First-principles data

PET-OMat-S (machine-learned potential) gives orthorhombic Ca2AgPtIn4 in Amm2 a VRH shear modulus G of 23.27 GPa, a Hill-averaged Young's modulus of 61.21 GPa, a maximum zone-centre vibrational frequency of the computational cell of 176.9 cm-1, an enthalpy of mixing ΔH_mix from the Cmcm end members CaPtIn2 and CaAgIn2 of 5.201 meV/atom, a Poisson's ratio (Hill) of 0.315 and a polycrystalline longitudinal sound velocity of 3.445 km s⁻¹.
DFT-PBEsol gives tetragonal LaRu2Ga2C in P4/mmm a density of states N(E) averaged over approximately EF ± 0.2 eV of 0.551 states/eV per atom, a VRH shear modulus G of 102.0 GPa, a Hill-averaged Young's modulus of 254.0 GPa, an elastic stiffness coefficient c11 of 352.1 GPa, an elastic stiffness coefficient c12 of 130.1 GPa and an elastic stiffness coefficient c13 of 82.16 GPa.
DFT-HSE06 predicts that half-Heusler ZrIrSb (-1.2% (001) biaxial strain) has a calculated band gap Eg of 2.1 eV. As measured, unstrained ZrIrSb (F-43m) has an optical gap of 1.9 eV (diffuse reflectance).
DFT-PBEsol predicts that monoclinic In4PN2Sb in Pm has a V/N of 21 Å³ per atom.
DFT-PBEsol predicts that monoclinic MgGaInSe2Te2 in C2 has a harmonic mean of the directional hole effective masses of 0.219 m₀, a VRH shear modulus G of 15.61 GPa, a Hill-averaged Young's modulus of 39.91 GPa, a Poisson's ratio (Hill) of 0.278 and a polycrystalline longitudinal sound velocity of 3.189 km s⁻¹.
DFT (LDA) gives tetragonal In3Ga2AlAs6 in P-4m2 (remark: doubtful: the gap is so narrow that the bands may be crossed or inverted) a calculated direct band gap of 0.138 eV.
CHGNet 0.3.0 (machine-learned potential) gives tetragonal HfTa2WO10 in P4mm ([110]–[001] shear strain: +1.8%) a strain energy per atom of 0.459 meV/atom and a σ_shear of 0.528 GPa.
DFT (LDA) gives orthorhombic Ba2MgO3 in Immm an E_f of -2.6 eV/atom.
DFT-PBEsol gives rhombohedral LiRuF6 in R-3 a V/N of 13 Å³ per atom.
DFT-PBEsol gives tetragonal Hf2PdSb3 in P-4m2 a softest optical mode frequency at q = 0 (negative if unstable) of 55.74 cm-1.
vdW-DF-cx gives orthorhombic CaNiAgSi2 in F222 a density of states N(E) averaged over approximately EF ± 0.4 eV of 0.525 states/eV per atom.
N12 gives hcp Ru in P63/mmc (-1.5% uniaxial strain along [0001]) a softest optical mode frequency at q = 0 (negative if unstable) of 202.3 cm-1.